Calculated properties

Q: What does r2SCAN+D3(BJ) give for GaTe (R-3m)?
A: The volume is 30.4 Å³ per atom.
Experiment gives GaTe (C2/m) a volume of 29.94 Å³/atom (diffraction).

Task: estimate the r2SCAN+rVV10 result for hexagonal boron nitride (P$\bar{6}$m2, no. 187).
Answer: volume 8.7 Å³ per atom
As measured, BN (F-43m) has a volume of 5.91 Å³/atom (diffraction).

Q: What does rev-vdW-DF2 give for HfSeTe (P-3m1)?
A: The volume is 27.5 Å³ per atom.

Task: estimate the PET-OMAD-S+D3(BJ) (machine-learned potential) result for Sr3In3SnGe2H3 (R3).
Answer: volume 20.9 Å³ per atom

Task: estimate the HSE06 result for monoclinic AlCuSTe (Cc, no. 9).
Answer: volume 22.8 Å³ per atom

Task: estimate the PET-OMat-S (machine-learned potential) result for orthorhombic Au$_{6}$LuY (Pmm2, no. 25).
Answer: volume 19.7 Å³ per atom

Q: What does PBEsol give for Sr4Ni2Pt6Si3Ge5 (Fmm2)?
A: The volume is 18.3 Å³ per atom.

Task: estimate the r2SCAN result for tetragonal Ag$_{2}$Au$_{4}$Ca (I4/mmm, no. 139).
Answer: volume 19.6 Å³ per atom

Q: What does r2SCAN give for SrMgAg2Zn2 (P-3m1)?
A: The volume is 21.7 Å³ per atom.

Task: estimate the SevenNet-0 (machine-learned potential) result for L12-ordered CuAu$_{3}$.
Answer: volume 16.6 Å³ per atom
Experiment gives it a volume of 17.07 Å³/atom (diffraction).

Q: What does EAM (force field) give for monoclinic PtPd$_{7}$Mo$_{4}$ (C2, no. 5)?
A: The volume is 15.7 Å³ per atom.

Q: What does MACE-MPA-0 (machine-learned potential) give for monoclinic ordered Sn$_{0.5}$Ge$_{0.5}$ (C2/m, no. 12)?
A: The volume is 23.7 Å³ per atom.